1. Co3 Pd1 (space group R-3m, no. 166): PET-OMat-S (machine-learned potential) (remark: without LO-TO splitting) highest zone-center phonon 259 cm⁻¹
2. Al1 Cu1 Ir1 (space group Pmmm, no. 47): PET-OMat-S (machine-learned potential) (remark: without LO-TO splitting) highest zone-center phonon 391 cm⁻¹
3. wurtzite magnesium telluride (space group P63mc, no. 186): vdW-DF-cx (remark: without LO-TO splitting) highest zone-center phonon 262 cm⁻¹
4. calcium titanate (space group P4mm, no. 99): DFT (PBE) (remark: without LO-TO splitting) highest zone-center phonon 714 cm⁻¹
5. GeSi3 (space group P3m1), +1.6% uniaxial strain along [0001]: GFN1-xTB (tight binding) (remark: without LO-TO splitting) highest zone-center phonon 440 cm⁻¹; vs measured: Si0.75Ge0.25 (diamond-type random alloy, Fd-3m): highest zone-centre phonon = 502 cm⁻¹ (film, 300 K, Raman scattering)
6. Cd2 Cl6 Zn1, two-dimensional crystal: WC (remark: without LO-TO splitting) highest zone-center phonon 261 cm⁻¹
7. Be1 Cd1 S1 Se1 (space group Cm, no. 8): PET-OMat-S (machine-learned potential) (remark: without LO-TO splitting) highest zone-center phonon 583 cm⁻¹
8. Hg1 Mn1 Te2 (space group P-3m1, no. 164): DFT-LDA (remark: doubtful: it relaxed to a cell whose proportions differ from the given one's by over 8%; without LO-TO splitting) highest zone-center phonon 242 cm⁻¹
9. ZrHf3N4 (space group C2/m): PET-OMat-S (machine-learned potential) (remark: without LO-TO splitting) highest zone-center phonon 504 cm⁻¹
10. ordered Sn0.25Si0.75 (space group P-4m2, no. 115), on the lattice of GeSi3: SevenNet-l3i5 (machine-learned potential) (remark: without LO-TO splitting) highest zone-center phonon 523 cm⁻¹
11. wurtzite cadmium telluride: r2SCAN meta-GGA (remark: without LO-TO splitting) highest zone-center phonon 142 cm⁻¹; vs measured: CdTe (F-43m): highest zone-centre phonon = 141 cm⁻¹ (Raman scattering)
12. rock-salt VC (space group Fm-3m), +2% biaxial strain in the (001) plane: rev-vdW-DF2 (remark: without LO-TO splitting) highest zone-center phonon 576 cm⁻¹
13. B1 Ga2 N4 Y1 (space group P3m1, no. 156): PET-MAD-S 1.6 (machine-learned potential) (remark: without LO-TO splitting) highest zone-center phonon 1172 cm⁻¹
14. GaAl2PAs2 (space group P3m1), +1% biaxial strain in the (0001) plane: DFT (PBEsol) (remark: without LO-TO splitting) highest zone-center phonon 399 cm⁻¹
15. Fe4CoNi3 (space group I4/mmm): SevenNet-0 (machine-learned potential) (remark: without LO-TO splitting) highest zone-center phonon 289 cm⁻¹
16. ordered PbZr0.5Ti0.5O3 (space group Amm2, no. 38): SevenNet-l3i5 (machine-learned potential) (remark: without LO-TO splitting) highest zone-center phonon 680 cm⁻¹